Simulation summary

- lutetium monosilicide in Cmcm: DFT-PBE formation energy -0.8 eV per atom
- Fe2As in P4/nmm: optB86b-vdW longitudinal speed of sound 5.02 km/s, transverse speed of sound 2.19 km/s, Debye temperature 314 K [lab value: Debye temperature 296 K (polycrystal, calorimetric, low-temperature specific heat)]
- C15 HfV2 in Fd-3m: optB88-vdW elastic constant C33 156 GPa, elastic constant C44 2.2 GPa, elastic constant C66 2.2 GPa [lab value: C44 17 GPa (200 K, sound velocity)]
- La5Si3 (lanthanum silicide) in I4/mcm: rVV10 net magnetic moment 0.0 μB per atom
- RbCuZrS3 in Cmcm: DFT-PBEsol volume 22 Å³ per atom
- KSbSe2 in P-1: r2SCANh formation energy -0.8 eV per atom
- zircon-type YAsO4 in I41/amd: vdW-DF-cx volume 13 Å³ per atom [lab value: volume 12.40 Å³/atom (diffraction)]
- A15 Cr3Ir: r2SCAN0 lattice constant a 4.905 Å [lab value: a = 4.668 Å (A15)]